Computed values

211 MAX phase vanadium aluminum carbide
functional: r2SCAN meta-GGA
cell parameter a: 2.886 Å
c-axis length: 13.12 Å
mass density: 4.945 g/cm3
⟨d_NN⟩: 2.190 Å
shortest distance between vanadium and a neighbouring atom: 2.013 Å
lab value: a = 2.91, c = 13.19 Å (MAX phase), density = 4.8 g/cm³ (211 MAX phase)

In5AlGa2PAs7 [Pm], -1.5% biaxial strain in the (100) plane
functional: HSE06 hybrid DFT
cell parameter a: 8.438 Å
b lattice parameter: 4.118 Å
c-axis length: 11.68 Å
mass density: 5.301 g/cm3
⟨d_NN⟩: 2.519 Å
shortest Ga nearest-neighbour distance: 2.433 Å

ramsdellite titanium dioxide [Pnma], +3% axial strain in the [010] direction
functional: HSE06 hybrid DFT
cell parameter a: 9.379 Å
b lattice parameter: 3.043 Å
c-axis length: 4.856 Å
mass density: 3.828 g/cm3
⟨d_NN⟩: 1.886 Å
shortest Ti nearest-neighbour distance: 1.869 Å
lab value: TiO2 (Pnma): a = 9.459, b = 2.958, c = 4.902 Å (diffraction, on the paper's own axes); unstrained TiO2 (TiO2-R (ramsdellite), Pnma): density = 3.87 g/cm³

Sr2MnO3 [C2/c], +2% biaxial strain in the (001) plane
functional: r2SCAN meta-GGA
remark: not the ground state
cell parameter a: 5.762 Å
b lattice parameter: 11.31 Å
c-axis length: 11.81 Å
mass density: 4.807 g/cm3
⟨d_NN⟩: 2.175 Å
shortest Sr nearest-neighbour distance: 2.456 Å

C10H10Br6IN2P [C2/m], at 3 gigapascals
functional: HSE06+D3
cell parameter a: 13.20 Å
b lattice parameter: 6.598 Å
c-axis length: 9.634 Å
mass density: 3.176 g/cm3
⟨d_NN⟩: 1.424 Å
shortest Br nearest-neighbour distance: 2.307 Å

Pd7PbP2 [I4/mmm], biaxial ε_∥ = -1.2%, (001) plane
functional: r2SCAN meta-GGA
cell parameter a: 3.952 Å
c-axis length: 20.17 Å
mass density: 10.69 g/cm3
⟨d_NN⟩: 2.484 Å
shortest Pb nearest-neighbour distance: 2.794 Å
first-shell Pb bond distance (max.): 2.967 Å

ordered Mg0.2Cd0.6Zn0.2S0.6Se0.4 [Cm], Cm ordering, 37% unlike pairs
functional: HSE06 hybrid DFT
cell parameter a: 13.75 Å
b lattice parameter: 4.129 Å
c-axis length: 10.15 Å
mass density: 4.513 g/cm3
⟨d_NN⟩: 2.478 Å

RbBeP [P63/mmc]
functional: HSE06 hybrid DFT
cell parameter a: 3.753 Å
c-axis length: 10.99 Å
mass density: 3.109 g/cm3
⟨d_NN⟩: 2.611 Å

Zr4NiGa [P4/mcc], at 9 gigapascals
functional: r2SCAN meta-GGA
cell parameter a: 6.491 Å
c-axis length: 5.162 Å
mass density: 7.533 g/cm3
⟨d_NN⟩: 2.668 Å
shortest Ni nearest-neighbour distance: 2.581 Å
first-shell Ni bond distance (max.): 2.712 Å

ordered Mg0.25Cd0.75Se [C2/m], +1% axial strain in the [100] direction
functional: HSE06 hybrid DFT
cell parameter a: 13.35 Å
b lattice parameter: 3.973 Å
c-axis length: 6.886 Å
mass density: 6.257 g/cm3
⟨d_NN⟩: 2.795 Å
shortest Cd nearest-neighbour distance: 2.816 Å

NbIrGa5 [P4/mmm], at 15 gigapascals
functional: r2SCAN meta-GGA
cell parameter a: 4.069 Å
c-axis length: 6.323 Å
mass density: 10.05 g/cm3
⟨d_NN⟩: 2.527 Å
shortest Ga nearest-neighbour distance: 2.453 Å
first-shell Ga bond distance (max.): 2.877 Å

ordered Mg0.5Zn0.5CN2 [R-3m]
functional: DFT (PBEsol)
cell parameter a: 3.242 Å
c-axis length: 28.14 Å
mass density: 3.301 g/cm3
⟨d_NN⟩: 1.468 Å

r-TiAl2
functional: r2SCAN meta-GGA
cell parameter a: 3.948 Å
c-axis length: 24.16 Å
mass density: 3.592 g/cm3
⟨d_NN⟩: 2.726 Å
shortest Ti nearest-neighbour distance: 2.728 Å
first-shell Ti bond distance (max.): 3.011 Å
lab value: a = 3.971, c = 24.313 Å (powder, X-ray diffraction), density = 3.512 g/cm³ (X-ray density)

Ge3SSeTe [Cm]
functional: DFT (PBEsol)
cell parameter a: 7.084 Å
b lattice parameter: 3.962 Å
c-axis length: 9.625 Å
mass density: 5.614 g/cm3
⟨d_NN⟩: 2.612 Å
cell angle beta (conventional cell): 91.12 degrees

VIrRhCo [Pmmm], at 2 gigapascals
functional: r2SCAN meta-GGA
cell parameter a: 3.596 Å
b lattice parameter: 3.728 Å
c-axis length: 3.752 Å
mass density: 13.37 g/cm3
⟨d_NN⟩: 2.590 Å
shortest Co nearest-neighbour distance: 2.590 Å

C26H16S2 [P2/c]
functional: r²SCAN+D3(BJ)
cell parameter a: 19.05 Å
b lattice parameter: 6.179 Å
c-axis length: 7.780 Å
mass density: 1.454 g/cm3
⟨d_NN⟩: 1.184 Å
cell angle beta (conventional cell): 101.7 degrees
lab value: a = 18.924, b = 6.293, c = 7.916 Å (single crystal, 173 K, single-crystal X-ray diffraction, on the paper's own axes)